corundum-type In2S3, (10-10) surface plane, thickness t = 7.6 Å by PBEsol+D3(BJ) → ionization potential 6.2 eV
VSi2 in P3212, Bi_V defect, substitution level 1/9 by r²SCAN+SOC → DOS within ~0.4 eV of E_F 0.402 states/eV per atom
CoB2SnO6 in R-3 by GW (G₀W₀@r²SCAN) → calculated maximum gap around the Fermi energy 4.141 eV, calculated E_gap (HOMO-LUMO) 4.141 eV
Al2O3 in P63/mmc, (10-10) surface plane, thickness t = 5.2 Å by sX-LDA → E_vac − E_CBM 3.4 eV [expt.: Al2O3 (amorphous): electron affinity = 3 eV]
Y2CoPtC in P4/mmm, Cu_Co defect, substitution level 1/6 by r2SCAN meta-GGA → DOS within ~0.4 eV of E_F 0.455 states/eV per atom
BaCaWO3F4 in Cc by PET-OMAD-S (machine-learned potential) → bulk modulus 50 GPa
VCoNi2Si5 in Imm2 by GGA-PBEsol → DOS within ~0.2 eV of E_F 0.364 states/eV per atom, G_VRH 81.75 GPa, E_Hill 213.2 GPa, polycrystalline Poisson's ratio ν (Hill average) 0.304, speed of sound (longitudinal, polycrystalline) 7.432 km/s, isotropic aggregate V_S 3.943 km/s
RuCo8 in I4/mmm by GGA-PBEsol → formation energy 0.1 eV/atom
CaLa2Pt2 in P4/mbm, (100) surface plane, thickness t = 11.9 Å by HISS+SOC (remark: doubtful: it includes the strain energy of another functional's geometry) → surface energy γ 0.9 J m-2
In2GaPAs2 in Pm by PET-OMat-S (machine-learned potential) → formation energy -0.3 eV/atom
Zr2O2TeS in Imma by r2SCAN meta-GGA (remark: doubtful: it includes the strain energy of another functional's geometry) → energy of mixing ΔE_mix (reference states: ZrOTe and ZrOS, both in space group P4/nmm) 33.31 meV/atom
CuC2N3 in Cmcm, Ge_N defect (next to 1 C), substitution level 1/24 by r2SCAN meta-GGA → net spin magnetization integrated over the cell 1 μB, largest atomic spin magnetic moment 0.096 μB
Ba5Bi2O2 in C2/m, (001) surface plane, thickness t = 15.5 Å by MS0 → ionization potential 2.8 eV
AcAlS3 in C2/m, Te_S defect (next to 2 Al), substitution level 1/18 by r2SCAN meta-GGA → substitution energy E_sub 2.1 eV
Ga6Sn in P4/nbm, (100) surface plane, thickness t = 8.6 Å by HSE03 (remark: doubtful: it includes the strain energy of another functional's geometry) → surface energy γ 0.6 J m-2
LaCuS2 in P3m1 by r2SCAN meta-GGA → V/N 23 A^3/atom [expt.: LaCuS2 (P21/c): volume = 20.86 Å³/atom (diffraction)]
ScGeTe3, I_Te defect (next to 3 Ge and 3 Sc) in a sheet, substitution level 1/12 by N12 → workfunction 5.0 eV
La5Pd2Ga in Fmmm, Pd_i× defect, periodic cell with 32 atoms by GGA-PBEsol → DOS within ~0.4 eV of E_F 1.041 states/eV per atom
Ti2MoWGe4Si4 in C222 by PET-OMAD-S (machine-learned potential) → isotropic aggregate V_S 3.753 km/s, θ_D from elastic constants 509.8 K
Sb3AsAg4Se8 in R-3m by GGA-PBEsol → DOS within ~0.4 eV of E_F 0.196 states/eV per atom, maximum zone-centre phonon frequency ω_max of the modelled cell 170.6 1/cm, energy of mixing ΔE_mix (reference states: SbAgSe2 and AsAgSe2, both in space group R-3m) 6.742 meV/atom
TaW4 in I4/m, (100) surface plane, thickness t = 14.2 Å by GGA-PBEsol → surface energy γ 3.9 J m-2
TiRuP in P31m, As_P defect (next to 6 Ru and 3 Ti), substitution level 1/9 by r²SCAN+D3(BJ)-ATM → DOS within ~0.4 eV of E_F 0.598 states/eV per atom
PdFeCl4 in I-4 by BLYP+U → largest atomic spin magnetic moment 3.634 μB
Ag2ZnF5 in Cmcm, (110) surface plane, thickness t = 8.0 Å by HISS (remark: doubtful: it includes the strain energy of another functional's geometry) → surface energy γ 0.2 J m-2